## tetragonal Ba2TiSnO6 (P4/mmm, No. 123)
DFT-PBEsol results
remark: doubtful
directionally averaged hole effective mass (harmonic mean): 1.095 m_e

## tetragonal Y3Si6N11 (P4bm, No. 100), external pressure of 6 GPa
DFT-PBEsol results
volume per atom: 11.4 Å³/atom

## ellisite (Tl3AsS3) (R3m, No. 160)
DFT-HSE06 results
calculated E_g: 1.68 eV

## rock-salt NaCl (Fm-3m), +3% uniaxial strain along [111], other dimensions held
DFT-PBEsol results
remark: without LO-TO splitting
highest Γ-point phonon frequency: 161 cm⁻¹
observed: NaCl (Fm-3m): highest zone-centre phonon 164 cm⁻¹ (film, far-infrared transmission)

## tetragonal ordered Hf0.5Ti0.5O2 (P-4m2, No. 115)
DFT-r2SCAN results
volume per atom: 10.5 Å³/atom

## monoclinic GaAlO3 (Cm, No. 8), biaxially strained by -1.6% in the (100) plane
MACE-MPA-0 (machine-learned potential) results
strain energy per atom: 4.443 meV per atom
mean in-plane stress (negative in compression): -4.402 GPa

## cubic SrNbO3 (Pm-3m, No. 221), keeping the SrTiO3 lattice
DFT-r2SCAN results
remark: without LO-TO splitting
highest Γ-point phonon frequency: 766 cm⁻¹

## rhombohedral InSbSe3 (R3m, No. 160)
rVV10 results
effective mass of electrons: 0.24 m_e

## orthorhombic Co3Ni5B4 (Amm2, No. 38)
DFT-PBEsol results
density of states N(E) averaged over approximately E_F ± 0.4 eV: 0.918 states/eV per atom
near-E_F spin polarization: -20.28 %
largest local spin magnetic moment μ_spin: 0.607 Bohr magnetons

## trigonal ordered Ge0.125Si0.875 (P3m1, No. 156)
r2SCAN+rVV10 results
volume per atom: 20.3 Å³/atom

## InScO3 (P63/mmc)
GW (G0W0 from PBE) results
calculated E_g: 3.59 eV

## rhombohedral RhAl3 (R-3m, No. 166)
AM05 results
density of states N(E) averaged over approximately E_F ± 0.2 eV: 0.450 states/eV per atom
mean Fermi speed: 5.986 10⁵ m/s

## orthorhombic PtSi, biaxially strained by -3% in the (001) plane
DFT-PBEsol results
volume per atom: 14.5 Å³/atom
observed: unstrained PtSi (Pnma): volume 14.79 Å³/atom (diffraction)

## monoclinic ThCN (C2/m, No. 12), biaxially strained by -2% in the (100) plane
DFT-r2SCAN results
volume per atom: 16.6 Å³/atom

## orthorhombic ordered Mg0.25Zn0.75O (Amm2, No. 38), (010) plane strained biaxially by -3.6%, remaining dimensions unchanged
DFT-PBEsol results
mean nearest-neighbour distance: 1.894 Å
min. Mg–1NN distance: 1.881 Å
distance from Mg to its farthest first-shell neighbor: 1.943 Å

## RbSn2Sb3O12 (R-3)
DFT-r2SCAN results
remark: doubtful
directionally averaged hole effective mass (harmonic mean): 6.041 m_e